GaLiMg (space group P-62m, no. 189), pH: 7 | a Pourbaix diagram (r2SCAN, with tabulated energies of ions and oxides) | aqueous decomposition free energy ΔG_pbx at 0 V and pH 7 2.66 eV per atom | proportion of atoms other than O and H forming aqueous or gaseous species at 0 V and pH 7 67 % | volume of O-bearing solid corrosion products normalized to the volume of material consumed (pH 7, 0 V) 0.5
CsCl-type LuPd (space group Pm-3m, no. 221), pH: 7 | a Pourbaix diagram (r2SCAN, with tabulated energies of ions and oxides) | aqueous decomposition free energy ΔG_pbx at 0 V and pH 7 2.07 eV per atom | proportion of atoms other than O and H forming aqueous or gaseous species at 0 V and pH 7 50 % | volume of O-bearing solid corrosion products normalized to the volume of material consumed (pH 7, 0 V) 0.0
L10 NiZn, pH: 7 | a Pourbaix diagram (r2SCAN, with tabulated energies of ions and oxides) | aqueous decomposition free energy ΔG_pbx at 0 V and pH 7 0.27 eV per atom | proportion of atoms other than O and H forming aqueous or gaseous species at 0 V and pH 7 50 % | volume of O-bearing solid corrosion products normalized to the volume of material consumed (pH 7, 0 V) 0.0